Compound	Symmetry	Case	Method	Result	measured
Heusler LiIrGa2	-	under biaxial strain of +3% in the (001) plane	vdW-DF-C09	D(E) averaged from about 0.2 eV below to about 0.2 eV above E_F 0.403 states/eV per atom; average electron speed at the Fermi level 7.801 10⁵ m/s	-
ZrTiO4	P-4m2	at 6 GPa	PBEsol	calculated VBM–CBM gap 2.39 eV	ZrTiO4 (alloy, Pbcn) at ambient pressure: band gap 3.65 eV (diffuse reflectance at room temperature)
Li2Cd2NP	R3m	-	SevenNet-0 (machine-learned potential)	elastic stiffness constant C44 27.45 GPa	-
orthorhombic KLaTi2O6	Amm2	under uniaxial strain of +1% in the [100] direction	PBEsol	length of lattice vector a 7.883 angstrom; lattice constant b 5.481 angstrom; unit cell dimension c 5.480 angstrom; D_calc 5.186 g/cm³; nearest-neighbor distance averaged over all atoms 2.095 angstrom; shortest center-to-vertex distance in the Ti coordination polyhedron 1.916 angstrom	-